IrTaO5 in P21/c was studied in r2SCAN+rVV10, where its E_form equals -1.9 eV/atom.
Within r²SCAN, rubidium niobate in P4mm, no. 99 is found to have a shear modulus G of 32 GPa and an E of 83 GPa.
Experimentally, Tl4PbTe3 (I4/mcm) has a volume of 31.96 Å³/atom (diffraction). Within r2SCAN+rVV10, Tl4PbTe3 in I4/mcm, no. 140 is found to have a cell volume per atom of 32 Å3/atom.
Within r2SCAN+rVV10, Ge2TaSe4 in P1, no. 1 is found to have an E_form of -0.5 eV/atom.
Within r2SCAN+rVV10, a (001)-oriented SrSbAs2 surface in C2/m, no. 12 is found to have an E_surf of 0.5 J m-2.
TlRuO4 in P4_2/mmc, no. 131 was studied in r²SCAN, where its E_form equals -0.8 eV/atom.
BiAl2O5 in Pmc2_1, no. 26 was studied in r2SCAN+rVV10, where its mass density equals 6.73 g cm⁻³, its decomposition energy (negative if stable) equals 66 meV/atom, its E_coh equals 5.52 eV/atom and its density of states at the Fermi energy equals 0.20 per eV per atom.
a (110)-oriented cubic boron nitride surface was studied in r²SCAN, where its E_surf equals 3.0 J m-2.
Within r2SCAN+U+rVV10, V2WO7 in P2_1/c, no. 14 is found to have a net magnetization of 0.2 μ_B/atom.
Within r²SCAN, CaVO2 in Fd-3m is found to have a bulk modulus K of 150 GPa.
Within r²SCAN, a (212)-oriented NbV2Ga surface in P4_2/mmc, no. 131 is found to have an E_surf of 2.2 J m-2.
Within r2SCAN+rVV10, BiGaO2 in P-3, no. 147 is found to have an E_form of -1.5 eV/atom.
Within r2SCAN+rVV10, CaSn(CO3)2 in P21/c is found to have a mass density of 3.78 g cm⁻³, a decomposition energy (negative if stable) of 92 meV/atom and an E_coh of 5.76 eV/atom.
Measurements on GdN (Fm-3m) find a formation enthalpy of -331 kJ/mol (rock salt). gadolinium nitride in Fm-3m, no. 225 was studied in r²SCAN, where its E_form equals -1.8 eV/atom.
Mg4BAsSe4 in Pca2_1, no. 29 was studied in r2SCAN+rVV10, where its mass density equals 4.28 g cm⁻³, its decomposition energy (negative if stable) equals 82 meV/atom and its E_coh equals 3.86 eV/atom.
TiTaNb2C4 in R-3m, no. 166 was studied in r²SCAN, where its net magnetization equals 0.0 μ_B/atom.
The (101) surface of CaCr2S4 in Pnma was studied in r²SCAN, where its E_surf equals 0.9 J m-2.
Experiment gives TiCo3 (Pm-3m) a volume of 11.38 Å³/atom (diffraction). Within r²SCAN, γ′-TiCo3 is found to have a cell volume per atom of 12 Å3/atom.
Within r²SCAN, Zr2GeO2 in I4/mmm (remark: the magnetic order is undecided) is found to have a largest atom-resolved magnetic moment of 0.07 Bohr magnetons, a saturation magnetization of 0.06 T and a magnitude of the spin polarization at the Fermi level of 22 %.
Ni2Pd13 in P-1, no. 2 was studied in r²SCAN, where its net magnetization equals 0.4 μ_B/atom.
Within r2SCAN+rVV10, Cu3Pd(P2O7)2 in P-1, no. 2 is found to have a bulk modulus K of 65 GPa.
Mg5Se3S2 in I4/mmm, no. 139 was studied in r2SCAN+rVV10, where its cell volume per atom equals 23 Å3/atom.
Ti5NiSn2 in I4/mcm, no. 140 was studied in PBEsol, where its shear modulus G equals 51 GPa and its E equals 134 GPa.
Within r2SCAN+rVV10, bismuth monochloride in P-3m1, no. 164 is found to have a mass density of 6.10 g cm⁻³, a decomposition energy (negative if stable) of 257 meV/atom, an E_coh of 2.47 eV/atom and a density of states at the Fermi energy of 0.07 per eV per atom.
Within r²SCAN, VCo2Ir in P4/mmm, no. 123 is found to have a cell volume per atom of 12 Å3/atom.
a (103)-oriented LaRh2Ga2 surface in P4/nmm, no. 129 was studied in r²SCAN, where its E_surf equals 1.3 J m-2.
Within r²SCAN, a (10-13)-oriented BaAgAs surface in P6_3/mmc, no. 194 is found to have an E_surf of 0.7 J m-2.
Within r²SCAN, FePd6Au in P4/mmm is found to have a net magnetization of 0.7 μ_B/atom.
Within r2SCAN+U, MnTiIrO6 in P-31m, no. 162 is found to have a net magnetization of 0.0 μ_B/atom.
TiMnCo4Ge2 in I41/amd was studied in r²SCAN, where its calculated bandgap equals 0.0 eV.
Within r²SCAN, the (10-10) surface of Zr6Pb3C2O in P63/mcm is found to have an E_surf of 1.4 J m-2.
MgGa2GeO6 in Imma, no. 74 was studied in r²SCAN, where its cell volume per atom equals 10 Å3/atom.